Q: What does sX-LDA give for a 2D sheet of SnGeS₃ (#14) (N = 2 layers)?
A: The ionization potential is 5.94 eV.

Task: estimate the TASK result for a substitutional Re impurity at the Ta site in MgTa₂O₆ (#136) (1/8 substitution).
Answer: calculated widest gap near the Fermi level 1.345 eV and calculated gap between filled and empty levels 0.165 eV
Measurements on MgTa2O6 (P42/mnm) find an optical gap of 4.28 eV (at an unstated temperature, from the absorption edge in transmission, on a single crystal).

Q: What does r2SCAN+D3(BJ) give for a 2D sheet of TiMo₂S₅Se (#8) (N = 2 layers)?
A: The mean distance to the nearest neighbour is 2.407 Å, the height between the outermost atoms is 9.379 Å and the mean spacing of the layers is 6.109 Å.

Task: estimate the PBEsol+D3(BJ) result for a substitutional P impurity at the As site (site 3 of 4) in In₂Ga₂Al₃As₇ (#8) (1/14 substitution).
Answer: calculated widest gap near the Fermi level 0.889 eV and calculated gap between filled and empty levels 0.889 eV

Task: estimate the HSE06 result for a substitutional Sb impurity at the As site (site 3 of 4) in In₃GaP₂As₂ (#160) (1/12 substitution).
Answer: calculated widest gap near the Fermi level 0.416 eV and calculated gap between filled and empty levels 0.416 eV

Q: What does HSE06 give for a substitutional Rh impurity at the Sr site in cubic SrTiO₃ (#221) (1/8 substitution) (remark: doubtful: the cell's symmetry or starting geometry may have kept it from a lower structure)?
A: The substitution energy is 8.37 eV.

Task: estimate the optB88-vdW result for a neutral Ru monovacancy in RuPtNi₂Al₄ (#99) (periodic cell with 32 atoms).
Answer: density of states within about 0.4 eV of the Fermi level 0.409 states/eV per atom

Task: estimate the r2SCAN+SOC result for Ba₅Ga₂Al₃Sn (#187).
Answer: density of states within about 0.4 eV of the Fermi level 0.376 states/eV per atom

Task: estimate the r2SCAN+D3(BJ)-ATM result for a Nb₂WTiO₈(100) slab (#65) (10.2 Å thin film).
Answer: density of states within about 0.2 eV of the Fermi level 0.369 states/eV per atom

Task: estimate the GGA-PBEsol result for Ag₂Cu₃F₈ (#12).
Answer: bulk modulus 36 GPa

Q: What does GGA-PBEsol give for MgHfN₂ (#156)?
A: The volume is 12.4 Å³/atom.

Q: What does HSE06 give for a RbCa₂Cl₅(100) slab (#71) (4.2 Å thin film)?
A: The mean distance to the nearest neighbour is 2.761 Å, the distance between the film's outermost nuclei is 3.400 Å and the shortest distance between two atoms is 2.662 Å.

Q: What does GGA-PBEsol give for As substituting for S (site 2 of 3) in Zn8S3Se2Te3 (Pm) (1 in 6)?
A: The calculated widest gap near the Fermi level is 0.810 eV and the calculated gap between filled and empty levels is 0.000 eV.

Q: What does WC give for a neutral La interstitial in La₂Zn₂In (#127) (supercell size: 30 atoms, reference: pure elements) (remark: doubtful: it includes the strain energy of another functional's geometry)?
A: The formation energy is 1.51 eV.

Task: estimate the r²SCAN result for a neutral Cu monovacancy (next to 10 Cu and 2 Ni) in Ni₂Cu₇ (#162) (periodic cell with 27 atoms).
Answer: mean outward shift of the defect site's first shell of neighbours -0.023 Å and largest shift of a host atom 0.039 Å

Q: What does HSE06 give for a NaAuO₂(100) slab (#63) (7.2 Å thin film)?
A: The electron affinity is 3.00 eV.